We ran HISS+SOC on the (010) surface plane of barium magnesium fluoride [Cmcm] (film thickness 14.4 Å) and found that its calculated electronic band gap is 9.75 eV. In experiments on bulk BaMgF4 (Cmc21), the optical gap is 9.5 eV (absorption onset from transmission and excitation spectra).
We ran HSE06 hybrid DFT on the (001) surface plane of Pd8GaGe2 [Immm] (film thickness 17.4 Å) and found that its calculated electronic band gap is 0.00 eV.
When disodium chromate [I-42m] is calculated with HSE12s, the calculated electronic band gap is 4.89 eV.
When HfTiNi2Si2 [Pmn21] is calculated with r2SCAN meta-GGA, the calculated electronic band gap is 0.00 eV.
When La3Mn4Sn4 [Immm] is calculated with HSE06 hybrid DFT (remark: not the ground state), the calculated electronic band gap is 0.00 eV.
When a (10-11) film of Ta6Mo (roughly 8 Å in thickness, corresponding to a {653} face of the cubic parent) is calculated with r2SCAN meta-GGA, the calculated electronic band gap is 0.00 eV.
We ran HSE06 hybrid DFT on a sheet of CoTeI [Pmmn] (3-layer-thick film) and found that its calculated electronic band gap is 0.00 eV.
We ran DFT (PBEsol) on the (001) surface plane of dibarium silicide [Pnma] (film thickness 14.9 Å) (remark: doubtful: the gap is so narrow that the bands may be crossed or inverted) and found that its calculated electronic band gap is 0.09 eV.